First-principles data

compound  symmetry  case  method  volume [Å³ per atom]  measured
wurtzite AlSb  P63mc  -  r²SCAN  30  AlSb (F-43m): volume 28.86 Å³/atom (diffraction)
tetragonal Zn2SSe  P-4m2  -  SevenNet-l3i5 (machine-learned potential)  22  -
orthorhombic ZrTiSi2  Pmn2_1  -  PBEsol  16  -
YRhAs  I41md  -  PET-OMat-S (machine-learned potential)  20  -
Ga2AsP  P-4m2  -  PBE  22  -
monoclinic SrSeO3  P2_1/m  -  MACE-MPA-0 (machine-learned potential)  16  volume 15.29 Å³/atom (295 K, diffraction)
orthorhombic PdPtGeSi  Pmn2_1  superlattice with a 2 + 2 repeat  PBEsol  15  -
monoclinic HfZrS2SeTe  Pm  superlattice with a 2 + 2 repeat  rev-vdW-DF2  25  -